Simulation summary

According to DFT (PBEsol), BaPtZn (P63/mmc) (+1% uniaxial strain along [11-20]) (remark: without LO-TO splitting) has a highest zone-center phonon of 180 cm-1.
At the MACE-MPA-0 (machine-learned potential) level, Cd4SSe2Te (R3m) (+2% biaxial strain in the (10-10) plane) (remark: without LO-TO splitting) shows a highest zone-center phonon of 239 cm-1.
According to PET-OMAD-S (machine-learned potential), primitive-mixed CuAu Cu2ZnSnS4 (-3.6% biaxial strain in the (001) plane, other dimensions held) (remark: without LO-TO splitting) has a highest zone-center phonon of 358 cm-1. Measurements on unstrained Cu2ZnSnS4 (I-4) find a highest zone-centre phonon of 352 cm⁻¹ (single crystal, polarised Raman scattering).
According to PET-MAD-S 1.6 (machine-learned potential), GaB2NSb2 (P3m1) (remark: without LO-TO splitting) has a highest zone-center phonon of 899 cm-1.
At the SevenNet-0 (machine-learned potential) level, As2TlO4F (C2/m) (remark: doubtful: it relaxed to a cell whose proportions differ from the given one's by over 8%; without LO-TO splitting) shows a highest zone-center phonon of 575 cm-1.
At the DFT (r2SCAN) level, PbBi2SnO6 (R3) (remark: without LO-TO splitting) shows a highest zone-center phonon of 574 cm-1.
According to DFT (PBEsol), NaTaSe2 (P-6m2) (remark: without LO-TO splitting) has a highest zone-center phonon of 269 cm-1.
At the PET-OMAD-S (machine-learned potential) level, Cd2Zn2Se3Te (Pm) (+4.5% shear strain between [001] and [010]) (remark: without LO-TO splitting) shows a highest zone-center phonon of 208 cm-1.
According to DFT (PBEsol), ScNbCo4 (F-43m) (-1% biaxial strain in the (110) plane) (remark: without LO-TO splitting) has a highest zone-center phonon of 363 cm-1.
According to DFT (PBEsol), CdZn7S4Se4 (P3m1) (remark: without LO-TO splitting) has a highest zone-center phonon of 330 cm-1.
At the hybrid DFT (HSE06) level, Ni4SnSiO8 (F-43m) (remark: without LO-TO splitting) shows a highest zone-center phonon of 791 cm-1.
According to DFT (PBEsol), SrPdAuAg (I-4m2) (remark: without LO-TO splitting) has a highest zone-center phonon of 169 cm-1.
At the BLYP level, A15 V3Pt (Pm-3n) (remark: without LO-TO splitting) shows a highest zone-center phonon of 245 cm-1.
At the SevenNet-0 (machine-learned potential) level, Sr3AsP (Pmmn) (remark: without LO-TO splitting) shows a highest zone-center phonon of 206 cm-1.
At the MACE-MPA-0+D3(BJ) (machine-learned potential) level, O1-NiO2 (P-3m1) (+3.6% shear strain between [1-100] and [0001]) (remark: doubtful: it relaxed to a cell whose proportions differ from the given one's by over 8%; without LO-TO splitting) shows a highest zone-center phonon of 606 cm-1.
At the rev-vdW-DF2 level, rhombohedral MoS2 (+3% uniaxial strain along [11-20], other dimensions held) (remark: without LO-TO splitting) shows a highest zone-center phonon of 449 cm-1. When unstrained MoS2 (P63/mmc) is measured, the highest zone-centre phonon is 470 cm⁻¹ (300 K, infrared reflectivity).
According to DFT (PBEsol), ScN (R3m) (remark: without LO-TO splitting) has a highest zone-center phonon of 674 cm-1. In experiments on ScN (Fm-3m), the highest zone-centre phonon is 340.7 cm⁻¹ (film, spectroscopic ellipsometry).
According to hybrid DFT (HSE06), SrSn5 (P6/mmm) (remark: without LO-TO splitting) has a highest zone-center phonon of 141 cm-1.
According to MACE-MPA-0 (machine-learned potential), V3CN2 (Amm2) (remark: without LO-TO splitting) has a highest zone-center phonon of 626 cm-1.
At the DFT (PBEsol) level, NaCaLuH6 (P-6) (at 10 GPa) (remark: without LO-TO splitting) shows a highest zone-center phonon of 1376 cm-1.
According to HSE06+D3(BJ), ZnNS3 (C2/m) (remark: without LO-TO splitting) has a highest zone-center phonon of 839 cm-1.
According to DFT (r2SCAN), Zn2HgAsI3 (Pm) (+1.6% biaxial strain in the (010) plane) (remark: without LO-TO splitting) has a highest zone-center phonon of 251 cm-1.
At the DFT (PBEsol) level, Li3Ag2AuF6 (C2/m) (remark: without LO-TO splitting) shows a highest zone-center phonon of 515 cm-1.
According to DFT (r2SCAN), MgHg3SeTe3 (R3m) (remark: without LO-TO splitting) has a highest zone-center phonon of 242 cm-1.